monoclinic W2MoReSe8 (space group Pm) (ε_[100] = +2.4%, uniaxial) was studied in optB88-vdW, where its near-Fermi-level density of states (DOS, window half-width ≈ 0.4 eV) equals 0.328 states/eV per atom, its energy relative to the unstrained structure equals 6.167 meV atom⁻¹ and its uniaxial normal stress (compression negative) equals 3.857 GPa.
Within DFT (PBEsol), orthorhombic ScPb2NbO6 (space group Amm2) is found to have a computed bandgap energy of 2.8 eV. When ScPb2NbO6 (alloy, Pm-3m) is measured, the band gap is 3.2 eV (optical absorption edge).
Within WC, a nanosheet of AlGaCuS4 (remark: doubtful: it includes the strain energy of another functional's geometry) is found to have an E_form of -0.6 eV/atom.
tetragonal In2AsP (space group P-4m2) was studied in PET-OMat-S+D3(BJ) (machine-learned potential), where its mean atomic volume equals 27 Å^3/atom.
monoclinic Rb4BaV5O15 (space group C2/m) was studied in PBE+U, where its mean atomic volume equals 14 Å^3/atom.
Within DFT (PBEsol), tetragonal SrBaHf2O6 (space group P4/mmm) (same cell size and shape as SrPbHf2O6) is found to have an average nearest-neighbor distance ⟨d_NN⟩ of 2.211 Å and an average nearest-neighbor distance at the 12-coordinate Ba site of 2.926 Å.
Within PW91, orthorhombic KLaTi2O6 (space group Amm2) (+1% equibiaxial strain in (001)) is found to have a computed bandgap energy of 2.0 eV.
tetragonal Co2Pt3Si10 (space group I4/mmm) was studied in SevenNet-l3i5 (machine-learned potential), where its E_form equals -0.5 eV/atom.
A sheet of Sn2Ge2Se5S3 (-2.4% biaxial strain in its plane) was studied in DFT (PBEsol), where its average nearest-neighbor distance ⟨d_NN⟩ equals 2.487 Å, its height difference Δz between the highest and lowest atoms equals 3.170 Å, its minimum first-shell distance around S equals 2.407 Å and its largest S–ligand distance in the first coordination shell equals 2.548 Å.
hexagonal Zr3O (space group P6_322) was studied in DFT-LDA, where its near-Fermi-level density of states (DOS, window half-width ≈ 0.2 eV) equals 0.689 states/eV per atom.
Within DFT (PBE), a nanosheet of BiSbSeTe2 (ΔL/L_0 = +3.2% along the in-plane direction orthogonal to a shortest lattice vector, other dimensions clamped) is found to have an electron band mass of 0.09 m_0.
cubic Cd2Os2O7 (space group Fd-3m) (ε_[111] = -1%, uniaxial) was studied in r2SCAN meta-GGA, where its mean atomic volume equals 12 Å^3/atom.
IrPtCu9Al (space group Imm2) (-1.5% biaxial strain in the (001) plane) was studied in DFT-LDA, where its near-Fermi-level density of states (DOS, window half-width ≈ 0.4 eV) equals 0.383 states/eV per atom, its energy relative to the unstrained structure equals 2.454 meV atom⁻¹ and its direction-averaged in-plane stress σ_ip (positive for tension) equals -2.255 GPa.
Ge2Sn2SeTe3 (space group P4/mmm) was studied in DFT (PBE), where its ρ_calc equals 6.056 g/cm3, its average nearest-neighbor distance ⟨d_NN⟩ equals 3.030 Å, its unit-cell parameter a equals 4.335 Å, its lattice parameter c equals 12.32 Å and its average nearest-neighbor distance at the 6-coordinate Ge site equals 3.071 Å.
monoclinic PtPd5Ge2Si (space group Pm) (ε_[100] = +2%, uniaxial) was studied in DFT (PBE), where its computed bandgap energy equals 0.0 eV.
Within DFT (PBEsol), InAl2As3 (space group P3m1) is found to have a ρ_calc of 4.429 g/cm3, an average nearest-neighbor distance ⟨d_NN⟩ of 2.481 Å, a unit-cell parameter a of 4.113 Å, a lattice parameter c of 10.07 Å and an average nearest-neighbor distance at the 4-coordinate As site of 2.520 Å.
Within MACE-MPA-0 (machine-learned potential), Cd2SnMgO4 (space group P4mm) is found to have a lowest ω_opt(Γ) (< 0 if imaginary) of -142.1 1/cm.
Within optB86b-vdW, hexagonal Nb6PbGe (space group P-6m2) (remark: doubtful: it includes the strain energy of another functional's geometry) is found to have an E_form of 0.0 eV/atom.
trigonal Ge2BiGaTe5 (space group P3m1) (P3m1 ordered phase, 10% dissimilar pairs) was studied in SCAN (remark: doubtful: it includes the strain energy of another functional's geometry), where its ΔE relative to the P3m1 ordered structure (20% unlike pairs) equals 8.716 meV atom⁻¹.
PtPd2NiSi4 (space group Pm) was studied in SevenNet-0 (machine-learned potential), where its lowest ω_opt(Γ) (< 0 if imaginary) equals 50.70 1/cm.
Within SevenNet-0 (machine-learned potential), VCrMo2N4 (space group P-3m1) (-3.6% biaxial strain in the (0001) plane, other dimensions held) is found to have an energy relative to the unstrained structure of 72.37 meV atom⁻¹ and a direction-averaged in-plane stress σ_ip (positive for tension) of -37.07 GPa.
Within DFT (PBE), monoclinic ScGaAl2N4 (space group Cm) (uniaxially strained by -4.5% along [010], zero transverse strain) is found to have a directionally averaged hole effective mass (harmonic mean) of 1.143 m_0, an energy relative to the unstrained structure of 24.14 meV atom⁻¹ and a uniaxial normal stress (compression negative) of -14.95 GPa.
Within WC, tetragonal Pb3S2Se (space group I4/mmm) (+2.4% biaxial strain in (001), no Poisson relaxation) is found to have an electron band mass of 0.15 m_0.
Within DFT (PBEsol), trigonal EuAl2Si2 (space group P-3m1) (same cell size and shape as CaAl2Si2) is found to have a maximum site-projected spin moment of 6.495 μB.
Within PET-OMAD-S+D3(BJ) (machine-learned potential), trigonal Ga4TeSeS2 (space group P3m1) is found to have a lowest ω_opt(Γ) (< 0 if imaginary) of 21.22 1/cm.
Within BLYP, tetragonal Pb2BiTaO6 (space group P4/mmm) (remark: without LO-TO splitting) is found to have a top zone-centre optical mode of 728 1/cm.
Within DFT (PBEsol), CoCuSi2 (space group Pmc21) (+2.25% biaxial strain in the (001) plane) is found to have a unit-cell parameter a of 3.398 Å, a lattice parameter b of 5.784 Å, a lattice parameter c of 5.070 Å, a ρ_calc of 5.955 g/cm3, an average nearest-neighbor distance ⟨d_NN⟩ of 2.288 Å and a minimum first-shell distance around Co of 2.251 Å.
chalcopyrite MgSiP2 was studied in DFT (PBEsol), where its ρ_calc equals 2.292 g/cm3, its average nearest-neighbor distance ⟨d_NN⟩ equals 2.322 Å, its unit-cell parameter a equals 5.735 Å, its lattice parameter c equals 10.08 Å and its shortest Mg–X distance (X any atom) equals 2.541 Å. When it is measured, the density is 2.296 g/cm³ (chalcopyrite, X-ray) and a = 5.72, c = 10.12 Å (chalcopyrite, 298 K).
Within PET-MAD-S 1.6 (machine-learned potential), zinc-blende ZnS (ε_[111] = +2%, uniaxial) is found to have a lowest ω_opt(Γ) (< 0 if imaginary) of 268.0 1/cm.
Within DFT (PBEsol), Sn5S2Se2Te (space group Imm2) (-1.5% biaxial strain in the (010) plane) is found to have a unit-cell parameter a of 4.127 Å, a lattice parameter b of 5.977 Å, a lattice parameter c of 20.68 Å, a ρ_calc of 6.141 g/cm3, an average nearest-neighbor distance ⟨d_NN⟩ of 2.882 Å and a minimum first-shell distance around Sn of 2.827 Å.
A nanosheet of GeSb2STe3 (uniaxial ε = -1.6% along the shortest lattice translation) was studied in DFT (PBEsol), where its energy relative to the unstrained structure equals 1.791 meV atom⁻¹ and its uniaxial stress (tension positive) equals -1.567 N/m.
rhombohedral NaLiBi2F12 (space group R-3m) was studied in DFT (PBE), where its electron band mass equals 1.07 m_0.